ZnAl₂Se₄ (Amm2)
functional: HSEsol
volume: 23.5 Å³/atom
measured: ZnAl2Se4 (I-4): volume 23.58 Å³/atom (diffraction)

MnZrV₂O₈ (I4̄m2)
functional: r2SCAN+U
volume: 12.0 Å³/atom